First-principles data

Bi4AsO4Br in C2/m by HSE06@PBE → calculated minimum direct band gap 0.820 eV
NiCu in P-6m2 by r²SCAN (remark: doubtful) → DOS near E_F (about ±0.2 eV) 1.188 states/eV per atom
tistarite (titanium(III) oxide), under biaxial strain of +1% in the (101̄0) plane by GGA-PBEsol (remark: doubtful) → DOS near E_F (about ±0.2 eV) 0.430 states/eV per atom
rock-salt cesium chloride, under 2 GPa by MS2 → calculated minimum direct band gap 5.729 eV; vs lab value: CsCl (CsCl type, Pm-3m) at ambient pressure: band gap = 8.3 eV (mostly low-temperature values)
tetragonal Co₃Ni₃Cd₂C₂ in P4mm, no. 99 by GGA-PBE → net magnetic moment μ 0.1 μB/atom
orthorhombic TiSiGe in F222, no. 22 by GGA-PBE → DOS near E_F (about ±0.2 eV) 0.374 states/eV per atom
tetragonal Lu₂ScAlO₆ in I4/m, no. 87 by SevenNet-0 (machine-learned potential) → cell volume per atom 11 Å^3/atom
cubic CaCd in Pm3̄m, no. 221, cell parameters taken from SrCd by GGA-PBE → mean NN distance 3.526 Å, average distance from the Ca site to its 8 nearest neighbors 3.526 Å
cubic Mg₃ZnO₄ in Pm3̄m, no. 221 by DFT-LDA (remark: doubtful) → harmonic mean of the directional hole effective masses 0.902 m₀
monoclinic Ru₂PS₂Br in P2₁, no. 4, under biaxial strain of +2.25% in the (001) plane by DFT-LDA (remark: doubtful) → E(ε) − E(0) 18.18 meV atom⁻¹
trigonal In₂SeS in P3̄m1, no. 164 by revPBE+D3(BJ) → C33 59.07 GPa, C44 14.11 GPa, Poisson's ratio ν_H in the Hill approximation 0.284
rhombohedral Cd₃Ga₂O₆ in R3m, no. 160 by GGA-PBEsol (remark: without LO-TO splitting) → highest-frequency Γ mode without LO–TO splitting 564 1/cm
cubic LaVO₃ (lanthanum vanadite) in Pm3̄m, no. 221, cell parameters taken from NdVO₃ by GGA-PBEsol → mean NN distance 2.059 Å, average distance from the La site to its 12 nearest neighbors 2.690 Å
Cd8S7Se in P3m1 by MACE-MPA-0 (machine-learned potential) → enthalpy of formation -0.6 eV per atom
orthorhombic HfVTi₂O₈ in Cmmm, no. 65, +1.6% strain applied along the [100] axis by r²SCAN+rVV10 → net magnetic moment μ 0.1 μB/atom
In4Te2SeS in P3m1, +4.5% shear strain between [0001] and [1-100] by PBE+D3(BJ) → mean NN distance 2.726 Å, shortest S–neighbor distance in the first coordination shell 2.605 Å, largest S–ligand distance in the first coordination shell 2.610 Å
MgZnTe2 in P3m1 by r²SCAN → m_e* 0.14 m₀
orthorhombic FeCoTe₂ in Imm2, no. 44, under biaxial strain of -1.2% in the (001) plane by GGA-PBEsol → largest Te–ligand distance in the first coordination shell 2.655 Å, (001) out-of-plane strain 0.992 %
orthorhombic NbMo in Cmmm, no. 65, under biaxial strain of -3% in the (001) plane by GGA-PBEsol (remark: doubtful: differences from other cells or methods may come from unequal k-meshes, smearings or other settings; without LO-TO splitting) → highest-frequency Γ mode without LO–TO splitting 257 1/cm
monoclinic Ga₃AlN₄ in Pm, no. 6 by r²SCAN → cell volume per atom 11 Å^3/atom
alpha-PbO2-type tin dioxide in Pbcn, no. 60 by r²SCAN+rVV10 → calculated minimum direct band gap 1.897 eV; vs lab value: SnO2 (Pbcn): band gap = 3.74 eV (film, optical transmission)
B1 aluminum nitride, under 6 GPa by SevenNet-l3i5 (machine-learned potential) → cell volume per atom 8 Å^3/atom; vs lab value: AlN (P63mc) at ambient pressure: volume = 10.43 Å³/atom (diffraction)
monoclinic TiSnS₂Se₂ in P2/m, no. 10, under biaxial strain of -3% in the (100) plane by optB88-vdW → DOS near E_F (about ±0.2 eV) 0.214 states/eV per atom, E(ε) − E(0) 15.47 meV atom⁻¹, average in-plane stress (tensile positive) -3.575 GPa
cubic VRuSi in F4̄3m, no. 216 by r²SCAN → enthalpy of formation -0.3 eV per atom
EuScAl8 in C2/m by DFT-LDA → lattice constant a 12.04 Å, unit-cell parameter b 4.247 Å, c 7.828 Å, mass density 3.621 g/cm³, mean NN distance 2.648 Å, β (conventional cell) 108.9 degrees
trigonal In₂PAs in P3m1, no. 156 by PET-OMAD-S (machine-learned potential) → cell volume per atom 27 Å^3/atom
SnSSe, freestanding sheet by rSCAN (remark: doubtful: it includes the strain energy of another functional's geometry) → enthalpy of formation -0.4 eV per atom
trigonal HgMgS₂ in P3m1, no. 156 by GGA-PBEsol → harmonic mean of the directional hole effective masses 0.295 m₀
cubic Nb₆BiSb in Pm3̄, no. 200, [001]–[110] shear strain: +1.5% by r²SCAN → calculated band gap E_g 0.0 eV
orthorhombic Zr₃Ge₃N₈ in Imm2, no. 44 by GGA-PBE (remark: doubtful: it includes the strain energy of another functional's geometry) → enthalpy of formation -0.6 eV per atom
orthorhombic GaAl₂P₃ in Imm2, no. 44, cell parameters taken from GaAl₂As₃ by PET-OMat-S (machine-learned potential) → lowest optical phonon frequency at Γ (imaginary shown as negative) 120.2 1/cm
tetragonal Sr₂ZrTiO₆ in P4/mmm, no. 123 by GGA-PBEsol → calculated band gap E_g 1.8 eV